At the r²SCAN level, Co3Si7 [#229] shows a computed dE_g^dir/d ln V of -0.90 eV and a K of 185 GPa.
According to r2SCAN+rVV10, γ-gallium selenide [#160] has a computed dE_g^dir/d ln V of 1.63 eV and a K of 26.1 GPa. As measured, GaSe (P-6m2) has a bulk modulus of 34 GPa (give or take 2, by compression).
At the r2SCAN+U level, perovskite calcium manganite [#62] shows a computed dE_g^dir/d ln V of -4.25 eV, a normalized volume derivative of the magnetic moment, (V/M)(dM/dV) of 0.54 and a K of 194 GPa. Measurements on it find a bulk modulus of 195 GPa (orthorhombic perovskite, 300 K, synchrotron powder XRD in diamond anvil cell).
According to r2SCAN+U, Mn3Cr2V(PO4)6 [#1] has a computed dE_g^dir/d ln V of -0.85 eV, a normalized volume derivative of the magnetic moment, (V/M)(dM/dV) of 0.21 and a K of 138 GPa.
According to r²SCAN, Ba7Ta3O15 [#1] has a computed dE_g^dir/d ln V of 0.20 eV and a K of 81.8 GPa.
At the r2SCAN+rVV10 level, BaSrSiS4 [#11] shows a computed dE_g^dir/d ln V of 0.25 eV and a K of 36.9 GPa.
According to r2SCAN+U, manganese orthogermanate (Mn2GeO4) [#62] has a computed dE_g^dir/d ln V of 0.09 eV, a normalized volume derivative of the magnetic moment, (V/M)(dM/dV) of 0.08 and a K of 119 GPa. When it is measured, the bulk modulus is 123 GPa (olivine, powder, 300 K, high-pressure synchrotron x-ray diffraction).
At the r²SCAN level, Al2HfO5 [#63] shows a computed dE_g^dir/d ln V of -3.99 eV and a K of 175 GPa.